First-principles data

- B2 AgBr: GGA-PBEsol calculated bandgap 0.00 eV; vs experimental value: AgBr (Fm-3m): band gap 2.71 eV (single crystal, indirect, cryogenic temperature)
- Al<sub>5</sub>Y<sub>2</sub>N<sub>7</sub> (R-3m, No. 166): LDA cell volume per atom 9.7 Å^3/atom
- cubic perovskite NbSrO<sub>3</sub>: GGA-PBEsol cell volume per atom 13.0 Å^3/atom; vs experimental value: NbSrO3 (Pnma): volume 13.07 Å³/atom (diffraction)
- Al<sub>2</sub>Mo<sub>3</sub>Nb<sub>3</sub> (R32, No. 155), +1% equibiaxial strain in (0001): GGA-PBEsol perpendicular strain ε<sub>⊥</sub> along the (0001) normal -0.951 %
- CrNaO<sub>2</sub> (C2/m, No. 12), sheared by +3.38% between the [010] and [001] axes: GGA-PBE net magnetic moment μ 0.00 Bohr magnetons per atom
- Pd<sub>4</sub>Pt (R-3m, No. 166): EAM (force field) cell volume per atom 14.7 Å^3/atom
- MnFe2Ni3 (Pmmm), -2.4% biaxial strain in the (100) plane: MEAM (force field) elastic strain energy 13.82 meV atom⁻¹, average in-plane normal stress (+ tensile, − compressive) -8.110 GPa
- Mo<sub>3</sub>ZrN<sub>4</sub> (Cmmm, No. 65): PET-OMat-S (machine-learned potential) formation energy from the elements -0.56 eV per atom